We ran DFT-PBEsol on tetragonal ordered AgBr0.5Cl0.5 [P4/mmm, No. 123] and found that its volume is 22 Å³/atom.
We ran SevenNet-l3i5 (machine-learned potential) on rhombohedral Nb2 W3 [R-3m, No. 166] and found that its volume is 17 Å³/atom.
We ran WC on zinc-blende BP [F-43m] (+3% biaxial strain in the (001) plane) and found that its volume is 12 Å³/atom. Measurements on unstrained BP (F-43m) find a volume of 11.77 Å³/atom (diffraction).
When Heusler ScCu2In [Fm-3m, No. 225] is calculated with PET-OMAD-S (machine-learned potential), the volume is 16 Å³/atom. Experiment gives it a volume of 16.09 Å³/atom (diffraction).